At the r2SCAN+rVV10 level, triclinic C₆H₄ClNO₂ (P1̄) (under 1.5 GPa pressure) shows a calculated smallest direct gap of 3.686 eV.

At the CAM-B3LYP level, rhombohedral ScIn₂BN₄ (R3m) shows a calculated smallest direct gap of 4.800 eV.

At the B3LYP level, monoclinic CH₇N₇O₄ (Pc) ((001) plane strained biaxially by +0.75%) shows a calculated smallest direct gap of 4.218 eV.

According to HSE06 hybrid DFT, Mg2Pb5S5Se2 (Cm) (-2% uniaxial strain along [010]) has a calculated smallest direct gap of 1.292 eV.

At the HSE06 hybrid DFT level, rhombohedral potassium niobium oxide shows a calculated smallest direct gap of 4.884 eV, a shear modulus (Hill average) of 36.92 GPa, a Young's modulus (Hill average) of 100.1 GPa, an elastic constant C11 of 225.4 GPa, an elastic constant C12 of 80.48 GPa and an elastic constant C13 of 51.49 GPa.

At the r2SCAN+D3(BJ)-ATM+SOC level, monoclinic C₆Br₆ (P2₁/c) ((100) plane strained biaxially by -0.75%) shows a calculated smallest direct gap of 2.801 eV.

At the evGW0@r2SCAN level, rhombohedral GeCl₃ (R3̄) (under 3 GPa pressure) shows a calculated smallest direct gap of 6.894 eV and a median energy of the optical transitions of 12.28 eV.

At the DD-r2SCANH level, trigonal HgB₂C₈N₈ (P3̄m1) (lattice parameters set to ZnB₂C₈N₈ values) shows a calculated smallest direct gap of 8.360 eV.

At the HSE06 hybrid DFT level, monoclinic YBi₃Mo₄N₁₂ (C2) shows a calculated smallest direct gap of 1.885 eV.

According to HSE06 hybrid DFT, open-framework silicon (Si24) (Cmcm) (+2.25% [010]/[100] shear strain) has a calculated smallest direct gap of 1.112 eV, an energy relative to the unstrained cell of 1.855 meV/atom and a shear stress of 1.222 GPa. In experiments on unstrained Si (Cmcm), the smallest direct gap is 1.39 eV (powder, optical absorption edge).

According to HSE06+D3, triclinic C₇H₇IN₂Te (P1̄) (under 2 GPa pressure) has a calculated smallest direct gap of 3.353 eV.

According to mBEEF, monoclinic CsTaBr₆ (cesium hexabromotantalate(V)) (C2/m) (lattice parameters set to CsTaCl₆ values) has a calculated smallest direct gap of 2.097 eV.